First-principles data

Zr3Bi (Pm-3m) was studied in GGA-PBE, where its volume per atom equals 23 Å^3/atom.

Mn3F8 (P21/c) (transition: Curie) was studied in r2SCAN+U+rVV10 fit to orders, where its T_C^MFA (total-energy mapping) equals 144 K, its Weiss constant from a fit to ordered spin states equals 144 K, its magnon bandwidth W from a fit to the energies of magnetic configurations equals 32 meV and its spin stiffness D (fit to magnetic orderings) equals 11 meV Å².

Li3Fe5O8 (P1) was studied in r2SCAN+U, where its magnetization M equals 0.2 Bohr magnetons per atom.

Ba2HfOF6 (Cmcm) was studied in r²SCAN, where its formation enthalpy equals -3.9 eV per atom.

FeRhPdSn (I-4m2) was studied in r²SCAN, where its mass per unit volume equals 10.49 g/cc, its cohesive energy E_c equals 4.66 eV per atom and its total DOS at the Fermi energy equals 0.405 per eV per atom.

B19′ ZrCu martensite was studied in r²SCAN, where its formation enthalpy equals -0.1 eV per atom.

CrH2 (Fm-3m) was studied in GGA-PBE, where its magnetization M equals 0.0 Bohr magnetons per atom.

Sr2Mn2BiAs3 (Imm2) was studied in HSE06, where its formation enthalpy equals -0.9 eV per atom.

LuSeF (P63/mmc) was studied in HSE06, where its computed minimum direct band gap equals 3.77 eV.

Within r²SCAN, Li2Sr2Nb3O10 (I4/mmm) is found to have a volume per atom of 12 Å^3/atom.

NbTe2IBr5 (P-1) was studied in r2SCAN+rVV10, where its volume per atom equals 33 Å^3/atom.

TaTcO4Cl4 (Cmm2) (no spin) was studied in vdW-DF3-opt2, where its mass per unit volume equals 3.90 g/cc.

LiIO4 (Cmmm) was studied in r²SCAN, where its formation enthalpy equals -0.7 eV per atom.

Within r²SCAN, Mg2Ir2Si (C2/c) (no spin) is found to have a mass per unit volume of 8.92 g/cc, a cohesive energy E_c of 5.10 eV per atom and a total DOS at the Fermi energy of 0.18 per eV per atom.

In the lab, Ba(ClO4)Cl (phase not stated) shows a formation enthalpy of -662 kJ/mol (298.15 K). Ba(ClO4)Cl (Pmn21) was studied in r²SCAN, where its formation enthalpy equals -1.2 eV per atom.

Within r²SCAN, LiNi2O4 (P2/m) is found to have a formation enthalpy of -1.3 eV per atom.

Ni2FeO4 (Fd-3m) was studied in r²SCAN, where its mass per unit volume equals 5.73 g/cc, its energy relative to competing phases equals -11 meV/atom, its cohesive energy E_c equals 4.98 eV per atom and its total DOS at the Fermi energy equals 0.37 per eV per atom.

GeAs2Te (R-3m) was studied in r2SCAN+rVV10, where its magnetization M equals 0.0 Bohr magnetons per atom.

Within r²SCAN, La5Pt2In4 (Pbam) is found to have a largest atom-resolved magnetic moment of 0.11 μ_B, a magnetisation μ_0M of 0.01 T and a modulus of the electron spin polarization P(E_F) of 6 %.

CaNiSi (Pnma) was studied in r²SCAN, where its mass per unit volume equals 4.14 g/cc, its energy relative to competing phases equals 84 meV/atom, its cohesive energy E_c equals 4.31 eV per atom and its total DOS at the Fermi energy equals 0.58 per eV per atom.

BaMn3S4 (P2/c) was studied in GGA-PBE, where its largest atom-resolved magnetic moment equals 3.63 μ_B and its magnetisation μ_0M equals 0.00 T.

Within r2SCAN+rVV10, CsMnFeSe3 (C2221) is found to have a volume per atom of 27 Å^3/atom.

Within r²SCAN, Zr2SbP (P63/mmc) is found to have a magnetization M of 0.0 Bohr magnetons per atom.

Co2SeS3 (Pm) (transition: Curie) was studied in PBE linear response, mean field, where its linear-response mean-field estimate of the Curie point equals 429 K.

Experimentally, TlReO4 (phase not stated) has a density of 6.89 g/cm³. TlReO4 (I41/a) was studied in GGA-PBE, where its mass per unit volume equals 6.33 g/cc, its energy relative to competing phases equals -271 meV/atom and its cohesive energy E_c equals 5.32 eV per atom.

GdZrIr4 (F-43m) was studied in r²SCAN, where its shear modulus of elasticity equals 107 GPa and its Young's modulus equals 279 GPa.

Within HSE06, LiNbO3-type ZnGeO3 is found to have a magnetization M of 0.0 Bohr magnetons per atom.

In experiments on BaHgSe2 (Pmc21), the volume is 30.76 Å³/atom (153 K, diffraction). BaHgSe2 (Amm2) was studied in r2SCAN+rVV10, where its volume per atom equals 31 Å^3/atom.

Within r²SCAN, Tm2Ir3Cu (Cm) is found to have a mass per unit volume of 15.97 g/cc and a total DOS at the Fermi energy of 0.681 per eV per atom.

Within GGA-PBE, Sr2Pt (Pa-3) is found to have a mass per unit volume of 5.79 g/cc, an energy relative to competing phases of 28 meV/atom, a cohesive energy E_c of 3.56 eV per atom and a total DOS at the Fermi energy of 0.35 per eV per atom.

LiGaO2 (Pnma) (no spin) was studied in r2SCAN+U+rVV10, where its formation enthalpy equals -2.2 eV per atom.

Within r²SCAN, Cs2Ni3In5 (R-3m) is found to have a magnetization M of 0.0 Bohr magnetons per atom.